| formula | space group | case | method | remark | result | measured |
|---|---|---|---|---|---|---|
| sinoite (Si2N2O) | - | - | M08-HX | - | calculated lowest direct bandgap 8.270 eV | - |
| Lu2CN2O2 | #164 | - | SevenNet-l3i5 (machine-learned potential) | - | bulk modulus B 136 GPa | - |
| C6Cl8O4 | P-1 | - | r2SCAN+D3(BJ) | - | mass density 2.049 g/cm³; average nearest-neighbor distance 1.505 Å; cell parameter a 5.715 Å; lattice parameter b 6.005 Å; c 10.44 Å; average first-shell bond length around the Cl site 1.757 Å | - |
| Sr2BO3Br | #150 | - | MACE-MPA-0 (machine-learned potential) | without LO-TO splitting | highest Γ-point phonon frequency 1199 cm^-1 | - |
| Ti2Pt2InSb | I-42d | -1.2% biaxial strain in the (001) plane | MACE-MPA-0 (machine-learned potential) | - | volume per atom 19.9 Å³ per atom | - |
| CSe2 | P42/mnm | at 6 GPa | rev-vdW-DF2 | doubtful | harmonic mean of the directional hole effective masses 0.416 m₀ | - |
| ZnCoBa2O2S2 | #156 | +2.4% isotropic strain within the (0001) plane | HSEsol | - | calculated energy gap 2.72 eV | - |
| Ba2PdTe | R-3m | - | MACE-MPA-0 (machine-learned potential) | - | elastic modulus C44 16.59 GPa; Poisson's ratio (Voigt–Reuss–Hill average) 0.265; longitudinal acoustic velocity (polycrystalline average) 3.007 km/s; S-wave velocity of the polycrystalline material 1.700 km/s; θ_D from the mean sound velocity 164.6 K | - |
| ZnTe | #186 | input structure: variant 2 in space group P63mc | PET-OMAD-S (machine-learned potential) | - | volume per atom 28.0 Å³ per atom | ZnTe (F-43m): volume = 28.22 Å³/atom (diffraction) |
| TiYF6 | #225 | +1% isotropic strain within the (110) plane | DFT-PBEsol | - | volume per atom 17.7 Å³ per atom | - |
| In2VF6 | C2/m | - | DFT-PBEsol | - | maximum local spin moment 1.059 μB | - |
| Ru3Cu2 | R-3m | - | DFT-r2SCAN | - | volume per atom 13.0 Å³ per atom | - |
| Sr3Sc4O9 | R3 | - | vdW-DF-C09 | doubtful: it includes the strain energy of another functional's geometry | formation energy from the elements -3.63 eV/atom | - |
| Sr2Ag2SeTeF2 | Cm | - | DFT-HSE06 | - | mass density 6.087 g/cm³; average nearest-neighbor distance 2.654 Å; cell parameter a 18.13 Å; lattice parameter b 6.031 Å; c 9.513 Å; lattice parameter β (conventional cell) 90.12 ° | - |
| NiLaLiSi | #216 | - | MACE-MPA-0 (machine-learned potential) | - | formation energy from the elements -0.42 eV/atom | - |
| ordered Ba1.5Sr0.5GeO3 | #164 | - | DFT-HSE06 | - | calculated lowest direct bandgap 3.225 eV; harmonic mean of the directional hole effective masses 0.954 m₀ | - |
| ZrV2C2 | Immm | - | DFT-r2SCAN | - | volume per atom 12.3 Å³ per atom | - |
| Ca3Sc3Ge2TaO14 | #150 | lattice parameters set to Ca3Sc3Si2TaO14 values | DFT-HSE06 | - | average nearest-neighbor distance 1.923 Å; average Ge-site bond length (4 nearest neighbors) 1.749 Å | - |
| W3Se3S2Te | #8 | - | rev-vdW-DF2 | - | volume per atom 20.5 Å³ per atom | - |
| zinc-blende InSb | #216 | -0.8% isotropic strain within the (110) plane | SG4 | - | calculated energy gap 0.00 eV | unstrained InSb (cubic, F-43m): band gap = 0.18 eV (300 K) |
| AuAg3Ti4Zr4 | #107 | - | SevenNet-l3i5 (machine-learned potential) | - | volume per atom 19.4 Å³ per atom | - |
| cubic perovskite NbSrO3 | #221 | under biaxial strain of +2% in the (001) plane, other dimensions fixed | optB88-vdW | - | calculated energy gap 0.00 eV | - |
| Ga2InTeSe2 | - | 2D sheet, uniaxial ΔL/L_0 = +2% along the in-plane direction orthogonal to a shortest lattice vector | DFT-r2SCAN | - | lateral strain ε_lat (in-plane) -0.446 % | - |
| W2CoB2 | P4/mbm | - | MS-B86bl | doubtful: it includes the strain energy of another functional's geometry | formation energy from the elements -0.35 eV/atom | - |
| Bi3ScSb2S9 | #156 | - | HSE06+D3 | - | mass density 5.349 g/cm³; average nearest-neighbor distance 2.690 Å; cell parameter a 3.909 Å; c 28.24 Å; average first-shell bond length around the S site 2.774 Å | - |
| Zr8In4Zn3Ga | I4/mmm | - | vdW-DF2 | doubtful: it includes the strain energy of another functional's geometry | formation energy from the elements -0.19 eV/atom | - |
| NiCoBa2N2 | #47 | - | DFT-HSE06 | - | N(E) within ~0.4 eV of E_F 0.160 states/eV per atom; spin polarization near E_F 4.05 %; maximum local spin moment 1.783 μB | - |
| Al4CuScGe2 | #166 | - | DFT-r2SCAN | - | volume per atom 17.8 Å³ per atom | - |
| Nb4TiN5 | #12 | - | PET-OMat-S (machine-learned potential) | - | lowest zone-centre optic mode frequency (negative when imaginary) 53.98 cm^-1 | - |
| Mg2Co2Si | P4/mbm | - | SevenNet-l3i5 (machine-learned potential) | without LO-TO splitting | highest Γ-point phonon frequency 395 cm^-1 | - |
| C2H4N2Se2 | #14 | at 1 gigapascals | r2SCAN+D3(BJ) | - | CBM effective mass 1.28 m₀ | - |
| Np | #129 | +3% isotropic strain within the (001) plane | DFT-PBEsol | - | calculated energy gap 0.00 eV | unstrained Np (β, P4/nmm): band gap = 0 eV (metallic, no gap) |